compound & space group & case & lab value & functional & volume per atom [Å³ per atom] \\
\hline
Sn₃Pd₈ & C2/m & uniaxially strained by +4.5% along [100] & - & HSE06 hybrid DFT & 16 \\
A15 triniobium aluminide & - & at 4.5 GPa & - & MS1 & 17 \\
HfTi3Se8 & C2/m & +0.75% biaxial strain in the (001) plane & - & r2SCAN meta-GGA & 23 \\
rock salt mercury telluride & Fm3̄m & at 1 GPa & HgTe (F-43m) at ambient pressure: volume 34.01 Å³/atom (diffraction) & WC & 27 \\
AlFeGe & I4mm & - & - & SevenNet-0 (machine-learned potential) & 13 \\
Al₃Ga₅Se₅S₃ & P3m1 & uniaxially strained by +0.75% along [11̄00] & - & rev-vdW-DF2 & 24 \\
Ni₃RuY₄ & I4/mmm & I4/mmm configuration, 42% heteroatomic pairs & - & r2SCAN meta-GGA & 19 \\
L21 AlCo₂Ti & - & - & - & SevenNet-0 (machine-learned potential) & 12 \\